Calculated properties

FePtPdNi (space group Pmmm, No. 47) (-4.5% biaxial strain parallel to (010), zero out-of-plane strain) was studied in DFT (PBE), where its net magnetic moment equals 1.12 μB/atom. CaZnO2 (space group P3m1, No. 156) ((11-20) biaxial strain, ε = -3%) was studied in MACE-MPA-0 (machine-learned potential), where its volume equals 14.8 Å³/atom. Within DFT (PBE), Sr4Fe5P5 (space group Cmcm, No. 63) is found to have a volume of 19.5 Å³/atom. Within DFT (PBEsol), Sr2SeSO2 (space group R3m, No. 160) is found to have a calculated smallest direct gap of 0.476 eV. Within HSE06 hybrid DFT, CuCrHfSe4 (space group P2/m, No. 10) (+2% strain applied along the [001] axis) is found to have a net magnetic moment of 0.43 μB/atom. GaAlPSb (space group I-4m2) was studied in DFT (PBE), where its hole mass (harmonic mean over directions) equals 0.148 m_e. Within DFT (PBEsol), roaldite (tetrairon mononitride) (remark: doubtful) is found to have a volume of 10.5 Å³/atom. When Fe4N (P-43m) is measured, the volume is 10.89 Å³/atom (diffraction). TaNi2 (space group I4/mmm) was studied in DFT (PBEsol), where its density of states within about 0.2 eV of the Fermi level equals 0.441 states/eV per atom and its mean Fermi velocity equals 4.172 10⁵ m/s. cubic potassium trifluoromanganate (spins antiparallel between neighbouring (110) planes) was studied in DFT (PBEsol), where its largest spin moment on one atom equals 4.092 μB and its energy relative to the ferromagnetic start equals -60.67 meV per Mn atom. As measured, KMnF3 (perovskite, Pm-3m) has an ordered moment of 5 μB (for Mn). Within DFT (PBEsol), ordered Pd2Si0.5Ge0.5 (space group P-6m2, No. 187) (under 9 GPa) is found to have a change in volume of -4.233 %. disilicon carbide (space group P3m1, No. 156) was studied in DFT (PBEsol), where its volume equals 12.6 Å³/atom. Within HSE06 hybrid DFT, neodymium copper oxide (space group I4/mmm, No. 139) ((001) biaxial strain, ε = +0.75%) is found to have a net magnetic moment of 0.79 μB/atom.